Simulation summary

Within DFT-PBEsol, a Ge-for-As substitution (Ge(As)) (next to 1 As, 2 Ni and 1 Pt) in NiPtAs4 [No. 14] (1/16 substitution) is found to have an a-axis lattice constant of 5.847 Å, a lattice constant b of 5.854 Å, a c-axis lattice parameter of 5.858 Å, an average distance from the dopant site to its 4 nearest neighbors of 2.456 Å and a relative change in mean atomic volume of 0.048 %.
A Se-for-S substitution (Se(S)) (site 2 of 4) in GeSb2S4 [No. 160] (1/16 substitution) was studied in rev-vdW-DF2, where its a-axis lattice constant equals 3.876 Å, its c-axis lattice parameter equals 37.71 Å, its average distance from the dopant site to its 3 nearest neighbors equals 2.785 Å and its relative change in mean atomic volume equals 0.748 %.
A P-for-S substitution (P(S)) (next to 1 Ta and 2 W) in a sheet of TaWMoS6 (1/30 substitution) was studied in DFT-r2SCAN, where its a-axis lattice constant equals 3.249 Å, its lattice constant b equals 16.92 Å, its thickness between the outermost atoms equals 3.123 Å, its average distance from the dopant site to its 3 nearest neighbors equals 2.445 Å and its ΔA_atom/A_atom equals 0.070 %.
Within DFT-r2SCAN, a C-for-P substitution (C(P)) in In3P2As [No. 164] (1/8 substitution) is found to have an a-axis lattice constant of 3.877 Å, a c-axis lattice parameter of 9.692 Å, an average distance from the dopant site to its 6 nearest neighbors of 2.461 Å and a relative change in mean atomic volume of -2.172 %.
A Ga-for-Si substitution (Ga(Si)) (site 3 of 7) in Si7CGe6 [No. 8] (7.14% Ga-doped) was studied in DFT (LDA), where its a-axis lattice constant equals 12.48 Å, its lattice constant b equals 3.771 Å, its c-axis lattice parameter equals 11.41 Å, its average distance from the dopant site to its 4 nearest neighbors equals 2.389 Å and its relative change in mean atomic volume equals 0.494 %.
TiMo2SnS8 [C2/m] was studied in DFT-r2SCAN, where its a-axis lattice constant equals 11.79 Å, its lattice constant b equals 6.646 Å, its c-axis lattice parameter equals 7.400 Å, its mass density equals 4.140 g/cm3, its mean nearest-neighbour distance equals 2.431 Å and its angle β between the conventional lattice vectors a and c equals 121.7 °.
Within DFT-PBEsol, CdZnS2 [P3m1] is found to have an a-axis lattice constant of 3.938 Å and a c-axis lattice parameter of 13.06 Å.
Within DFT-PBE, a H-for-N substitution (H(N)) in Hf2CN [No. 123] (1/8 substitution) is found to have an a-axis lattice constant of 3.252 Å, a c-axis lattice parameter of 4.585 Å, an average distance from the dopant site to its 6 nearest neighbors of 2.388 Å and a relative change in mean atomic volume of 0.263 %.
Within DFT-PBEsol, an atomically thin sheet of InGaSe2 is found to have an a-axis lattice constant of 3.863 Å, a lattice constant b of 6.688 Å, a mean nearest-neighbour distance of 2.553 Å, a thickness between the outermost atoms of 5.087 Å and an average distance from Se to its 3 nearest neighbors of 2.554 Å.
Within DFT-PBE, wurtzite aluminum arsenide [No. 186] is found to have an a-axis lattice constant of 4.047 Å and a c-axis lattice parameter of 6.652 Å.
SiGe [No. 53] ((001) biaxial strain, ε_∥ = -3%) was studied in DFT-PBEsol, where its a-axis lattice constant equals 3.813 Å, its lattice constant b equals 7.626 Å and its c-axis lattice parameter equals 5.681 Å.
CoNi2 [No. 164] was studied in DFT-PBEsol, where its a-axis lattice constant equals 2.446 Å, its c-axis lattice parameter equals 6.006 Å, its mass density equals 9.408 g/cm3, its mean nearest-neighbour distance equals 2.439 Å and its closest atom–atom distance equals 2.439 Å.
A Ga-for-Al substitution (Ga(Al)) in C15 yttrium dialuminide (1/16 substitution) was studied in DFT-PBE, where its a-axis lattice constant equals 7.868 Å, its average distance from the dopant site to its 6 nearest neighbors equals 2.792 Å and its relative change in mean atomic volume equals -0.251 %.
Within DFT-PBE, Fe2Ni3 [No. 12] is found to have an a-axis lattice constant of 8.311 Å, a lattice constant b of 2.513 Å, a c-axis lattice parameter of 6.195 Å, a mass density of 8.502 g/cm3, a mean nearest-neighbour distance of 2.496 Å and an angle β between the conventional lattice vectors a and c of 119.7 °.
Within DFT-PBEsol, a Bi-for-Co substitution (Bi(Co)) in MgCoO2 [No. 166] (14.3% Bi-doped) is found to have an a-axis lattice constant of 2.991 Å, a c-axis lattice parameter of 15.17 Å, an average distance from the dopant site to its 6 nearest neighbors of 2.300 Å and a relative change in mean atomic volume of 6.969 %.
A Cd-for-In substitution (Cd(In)) (site 2 of 2) in InAlN2 [No. 156] (1/8 substitution) was studied in DFT-r2SCAN, where its a-axis lattice constant equals 3.301 Å, its c-axis lattice parameter equals 10.95 Å, its average distance from the dopant site to its 4 nearest neighbors equals 2.194 Å and its relative change in mean atomic volume equals -0.204 %.
Within rev-vdW-DF2, MoWSe4 [No. 187] is found to have an a-axis lattice constant of 3.303 Å and a c-axis lattice parameter of 13.06 Å.
Within DFT-PBE, Ge2Si [No. 6] is found to have an a-axis lattice constant of 5.644 Å, a lattice constant b of 4.009 Å and a c-axis lattice parameter of 12.02 Å.
Within r²SCAN+rVV10, SnSb2Se2Te2 [R3m] is found to have an a-axis lattice constant of 4.187 Å and a c-axis lattice parameter of 41.32 Å.
Within DFT-PBE, AsFeO3 [No. 160] is found to have an a-axis lattice constant of 5.587 Å and a c-axis lattice parameter of 7.390 Å.
Within DFT-r2SCAN, ZrNbC2 [No. 166] is found to have an a-axis lattice constant of 3.239 Å and a c-axis lattice parameter of 15.95 Å.
Within DFT-PBEsol, SnSi4C5 [Cm] is found to have an a-axis lattice constant of 5.502 Å, a lattice constant b of 3.177 Å, a c-axis lattice parameter of 13.21 Å, a mass density of 4.229 g/cm3, a mean nearest-neighbour distance of 1.905 Å and an average distance from Sn to its 4 nearest neighbors of 2.085 Å.
SrPbTi2O6 [No. 107] was studied in DFT-PBE, where its a-axis lattice constant equals 5.534 Å and its c-axis lattice parameter equals 8.394 Å.
Within DFT-PBE, a vanadium-for-Ti substitution in Ti2HfCN2 [No. 139] (1/10 substitution) is found to have an a-axis lattice constant of 3.131 Å, a c-axis lattice parameter of 13.02 Å, an average distance from the dopant site to its 6 nearest neighbors of 2.193 Å and a relative change in mean atomic volume of -0.298 %.
Cd2ZnTe3 [No. 36] was studied in DFT-PBEsol, where its a-axis lattice constant equals 4.471 Å, its lattice constant b equals 23.35 Å, its c-axis lattice parameter equals 7.371 Å, its mass density equals 5.808 g/cm3, its mean nearest-neighbour distance equals 2.694 Å and its closest atom–atom distance equals 2.628 Å.
CdHgTe2 [No. 156] was studied in DFT (LDA), where its a-axis lattice constant equals 4.548 Å and its c-axis lattice parameter equals 7.463 Å.
A Ge-for-Si substitution (Ge(Si)) in Zr2Si (dizirconium silicide) [No. 140] (1/8 substitution) was studied in DFT-PBEsol, where its a-axis lattice constant equals 6.553 Å, its c-axis lattice parameter equals 5.279 Å, its average distance from the dopant site to its 10 nearest neighbors equals 2.785 Å and its relative change in mean atomic volume equals 0.390 %.
Within DFT-PBEsol, Fe substituting for Zn (next to 2 S and 2 Se) in Mg3Zn3S2Se4 [P-4m2] (16.7% Fe) is found to have an a-axis lattice constant of 4.018 Å, a c-axis lattice parameter of 17.08 Å, an average distance from the dopant site to its 4 nearest neighbors of 2.366 Å and a relative change in mean atomic volume of -0.300 %.
Within DFT-PBEsol, C substituting for N in willemite-II Si3N4 [I-43d] (1 in 16) is found to have an a-axis lattice constant of 6.483 Å, an average distance from the dopant site to its 3 nearest neighbors of 1.823 Å and a relative change in mean atomic volume of 1.197 %.
Ga2AlN3 [No. 156] was studied in DFT-PBEsol, where its a-axis lattice constant equals 3.158 Å and its c-axis lattice parameter equals 15.37 Å.
When unstrained HfS2 (P-3m1) is measured, a = 3.629 Å (single crystal, 290 K, single-crystal X-ray diffraction). Within PBE+D3(BJ), 1T-HfS2 [P-3m1] (under +1.6% of biaxial strain in the (0001) plane) is found to have an a-axis lattice constant of 3.656 Å and a c-axis lattice parameter of 5.724 Å.
Sb4S3Te3 [No. 8] was studied in PBE+D3(BJ), where its a-axis lattice constant equals 7.057 Å, its lattice constant b equals 4.074 Å and its c-axis lattice parameter equals 19.07 Å.